DFT results

ordered Sn$_{0.5}$Ge$_{0.5}$O$_2$ [Cmmm] | DFT (PBEsol) | average volume per atom: 10.8 Å3/atom
ordered Zr$_{0.5}$Ti$_{0.5}$Si$_2$ [F222] | DFT (PBE) | average volume per atom: 15.5 Å3/atom
Pt [Fm-3m] | DFT (PBEsol) | average volume per atom: 15.1 Å3/atom; vs lab value: volume 15.09 Å³/atom (diffraction)
titanium dioxide [P6$_3$/mmc] | DFT (PBEsol) | average volume per atom: 24.2 Å3/atom; vs lab value: TiO2 (P42/mnm): volume 10.40 Å³/atom (diffraction)
W3Ag [Pm-3m] | DFT (PBEsol) | average volume per atom: 15.7 Å3/atom
ordered GaTe$_{0.5}$S$_{0.5}$ [R3m] | PET-OMat-S+D3(BJ) (machine-learned potential) | average volume per atom: 25.7 Å3/atom
C$_3$Hf$_2$Ta [Immm] | PET-OMat-S (machine-learned potential) | average volume per atom: 12.0 Å3/atom
F$_2$NaTl [R$\bar{3}$m] | DFT (PBEsol) | average volume per atom: 16.2 Å3/atom
In2AlGaO6 [R3] | DFT (PBEsol) | average volume per atom: 10.9 Å3/atom
CaSnTe$_2$ [P4/mmm] | DFT (PBEsol) | average volume per atom: 31.4 Å3/atom
B$_2$CoW$_2$ [Immm] | DFT (PBEsol) | average volume per atom: 10.1 Å3/atom; vs lab value: volume 10.26 Å³/atom (diffraction)
AlInN$_4$Sc$_2$ [Cm] | DFT (PBE) | average volume per atom: 11.2 Å3/atom
ordered W$_{0.8}$Mo$_{0.2}$S$_2$ [Cm] | MACE-MPA-0+D3(BJ) (machine-learned potential) | average volume per atom: 17.6 Å3/atom
ordered GaSe$_{0.5}$S$_{0.5}$ [P3m1] | PBE+D3(BJ) | average volume per atom: 23.1 Å3/atom
Al$_3$As$_2$Sb [I$\bar{4}$m2] | PET-OMat-S (machine-learned potential) | average volume per atom: 25.7 Å3/atom
rocksalt tin selenide | PET-OMat-S (machine-learned potential) | average volume per atom: 27.8 Å3/atom; vs lab value: volume 27.27 Å³/atom (diffraction)
InGa3Sb2As2 [Amm2] | PET-OMat-S (machine-learned potential) | average volume per atom: 28.4 Å3/atom
In2AlGaMg2O8 [Pm, no. 6] | SevenNet-0 (machine-learned potential) | average volume per atom: 11.8 Å3/atom
Sn4Se5S3 [Cm] | DFT (PBE) | average volume per atom: 26.8 Å3/atom
HfO$_{10}$Y$_4$Zr [Amm2] | DFT (r2SCAN) | average volume per atom: 15.5 Å3/atom
O$_4$Pb$_3$Sn [I4mm] | rVV10 | average volume per atom: 20.2 Å3/atom
NiAs-type IrSn | DFT (PBE) | average volume per atom: 19.8 Å3/atom; vs lab value: volume 19.05 Å³/atom (diffraction)
Cd$_4$Mg$_3$Se$_3$Te$_5$Zn [Pm] | DFT (PBEsol) | average volume per atom: 30.5 Å3/atom
AsB$_6$P$_2$Sb$_3$ [P31m] | DFT (PBE) | average volume per atom: 15.3 Å3/atom
BiCs$_5$Sb$_2$Sr$_2$ [I4mm] | DFT (PBE) | average volume per atom: 50.8 Å3/atom
Ge$_3$SiSn$_2$ [Cm] | PET-OMat-S (machine-learned potential) | average volume per atom: 27.1 Å3/atom
wurtzite ZnS [P63mc] | DFT (PBE) | average volume per atom: 20.2 Å3/atom; vs lab value: volume 19.81 Å³/atom (diffraction)
CCl$_2$N$_2$Sr$_2$ [C2/m] | DFT (PBEsol) | average volume per atom: 20.6 Å3/atom; vs lab value: volume 20.98 Å³/atom (diffraction)
GeMgO$_6$SnZn [R3] | DFT (PBEsol) | average volume per atom: 10.7 Å3/atom
Ge$_2$SnTe$_3$ [Cm] | DFT (PBEsol) | average volume per atom: 27.9 Å3/atom
Ag$_3$Li [Fmmm] | DFT (PBE) | average volume per atom: 17.2 Å3/atom
Hf$_3$S$_5$Se [Cm] | PBE+D3(BJ) | average volume per atom: 22.2 Å3/atom